Computed values

Task: estimate the GAM result for GaAl3P4 (Pmm2) (+0.75% biaxial strain in the (100) plane).
Answer: static ε_r 10

Task: estimate the HSE06 hybrid DFT result for Hf2CrMn (Fm-3m) (-2% uniaxial strain along [111]).
Answer: magnetic moment per atom 0.7 μ_B/atom

Q: What does r²SCAN+rVV10 give for C4H16Cl4FeN2 (P21/c)?
A: The magnetic moment per atom is 0.1 μ_B/atom.

Task: estimate the DFT-LDA result for Ni2Se3 (P2_1/m) (on the lattice of Ti2Se3).
Answer: N(E) within ~0.2 eV of E_F 0.847 states/eV per atom

Experimentally, Cd2NF (alloy, Fm-3m) has an optical gap of 2.48 eV (298 K, UV-vis diffuse reflectance).
Task: estimate the HSE12s result for Cd2NF (Fd-3m).
Answer: calculated band-gap energy 0.0 eV

Task: estimate the BLYP result for Fe2WCSn (P4/mmm) (+2% biaxial strain in the (001) plane, other dimensions held).
Answer: N(E) within ~0.2 eV of E_F 0.620 states/eV per atom, spin polarization near the Fermi level -50.46 % and maximum local spin moment 1.983 μB

Q: What does PET-OMat-S (machine-learned potential) give for BaMoSe3 (Pm-3m)?
A: The formation energy from the elements is -0.8 eV/atom.

Task: estimate the r2SCAN meta-GGA result for Mn2Ga3 (P-3m1) (no spin).
Answer: N(E) within ~0.4 eV of E_F 1.222 states/eV per atom

Task: estimate the mBEEF result for calcium iridate (P6_322).
Answer: N(E) within ~0.2 eV of E_F 0.557 states/eV per atom

Task: estimate the MACE-MPA-0+D3(BJ) (machine-learned potential) result for La2AgAs2O (C2/m) (-0.8% uniaxial strain along [001]).
Answer: energy relative to the unstrained structure 0.274 meV per atom and uniaxial stress (tension positive) -0.498 GPa

Task: estimate the HISS result for C9H6AuClN3PS3 (P-1) (at 4 GPa).
Answer: calculated smallest valence-to-conduction band gap at the same k-point 4.079 eV and direction-averaged hole mass m_h (harmonic mean) 1.382 m_0

Q: What does DFT (PBEsol) give for Mg2PbHg4S7 (R3m) (remark: doubtful: the gap is so narrow that the bands may be inverted)?
A: The average electron effective mass is 0.07 m_0.

Task: estimate the PET-OMat-S (machine-learned potential) result for Y4Sb3Bi (Cmmm).
Answer: G_H 29.83 GPa, isotropic Young's modulus in the Voigt–Reuss–Hill (VRH) scheme 75.95 GPa, Hill-averaged Poisson ratio 0.273, longitudinal sound velocity v_l (polycrystalline) 3.876 km/s, polycrystalline transverse sound velocity 2.166 km/s and Debye temperature from elastic wave velocities 230.2 K

Task: estimate the r2SCAN meta-GGA result for Ga2Al3AsSb4 (Cm) (+2% uniaxial strain along [010]).
Answer: direction-averaged hole mass m_h (harmonic mean) 0.151 m_0, energy relative to the unstrained structure 2.984 meV per atom and uniaxial stress (tension positive) 1.716 GPa

Q: What does HSE06 hybrid DFT give for CaAl2As2 (P6_3/mmc)?
A: The calculated band-gap energy is 0.8 eV.

Task: estimate the r2SCAN meta-GGA result for BaTiIrGa (F-43m).
Answer: atomic volume 19 Å³/atom

Task: estimate the BLYP+D3(BJ) result for Rb2NaP (P6_3/mmc).
Answer: calculated band-gap energy 0.6 eV

Task: estimate the HSE06 hybrid DFT result for Pb7STe6 (C2/m) (+0.5% biaxial strain in the (001) plane).
Answer: calculated band-gap energy 1.1 eV

Q: What does DFT (PBEsol) give for RuPtAl (Cmcm)?
A: The atomic volume is 14 Å³/atom.

Q: What does EAM (force field) give for MgPd5Al2 (I4/mmm) (remark: doubtful: it relaxed to a cell whose proportions differ from the given one's by over 8%; without LO-TO splitting)?
A: The ω_max(Γ) is 343 cm-1.

Task: estimate the r2SCAN meta-GGA result for LaY2ScP4 (Imma) (-2.25% biaxial strain in the (001) plane).
Answer: longest Sc bond length in the first coordination shell 2.846 Å and strain component in the direction normal to (001) 1.397 %

Task: estimate the DFT (PBEsol) result for Cr2TaMoC4 (P2/m).
Answer: N(E) within ~0.2 eV of E_F 0.599 states/eV per atom, spin polarization near the Fermi level 38.36 %, G_H 180.4 GPa, isotropic Young's modulus in the Voigt–Reuss–Hill (VRH) scheme 453.1 GPa, maximum local spin moment 1.637 μB and Hill-averaged Poisson ratio 0.256

Q: What does r²SCAN+rVV10 give for C26H12Cl4GaS14 (P2_1/m) (remark: doubtful: it includes the strain energy of another functional's geometry)?
A: The formation energy from the elements is 0.0 eV/atom.

Task: estimate the HSE06 hybrid DFT result for Sn4SeS3 (Pm) (-2.4% biaxial strain in the (010) plane).
Answer: atomic volume 25 Å³/atom

Q: What does MS0 give for V4WRu (P4/mmm)?
A: The N(E) within ~0.2 eV of E_F is 0.578 states/eV per atom.

Task: estimate the PET-OMAD-S+D3(BJ) (machine-learned potential) result for Ca2PbCl6 (P-31m) (-1.5% biaxial strain in the (0001) plane).
Answer: energy relative to the unstrained structure 1.748 meV per atom and average in-plane stress (σ_xx + σ_yy)/2 (tensile > 0) -0.700 GPa

Task: estimate the HSE06 hybrid DFT result for Al2SSe2 (I4_1md) (-3.6% uniaxial strain along [110], other dimensions held).
Answer: calculated smallest valence-to-conduction band gap at the same k-point 3.447 eV, direction-averaged hole mass m_h (harmonic mean) 0.596 m_0, energy relative to the unstrained structure 5.501 meV per atom and uniaxial stress (tension positive) -1.696 GPa

Q: What does HSE06+D3 give for C2H8Cl2N4Te2Zn (P-1) (remark: doubtful)?
A: The direction-averaged hole mass m_h (harmonic mean) is 2.740 m_0.

Task: estimate the DFT (PBEsol) result for Ce2CuO4 (I4/mmm).
Answer: theoretical density 7.495 g/cm3, mean nearest-neighbor separation 2.170 Å, a-axis length 3.921 Å, lattice parameter c 11.75 Å and average Ce-site bond length (8 nearest neighbors) 2.456 Å

Task: estimate the MACE-MPA-0 (machine-learned potential) result for Na4Y2ScInS8 (C2/m) (remark: without LO-TO splitting).
Answer: ω_max(Γ) 285 cm-1

Q: What does DFT (PBEsol) give for Lu2TeS (R3m)?
A: The atomic volume is 22 Å³/atom.

Q: What does RPA@r²SCAN give for BaAl2ZrO6 (R32)?
A: The formation energy from the elements is -3.2 eV/atom.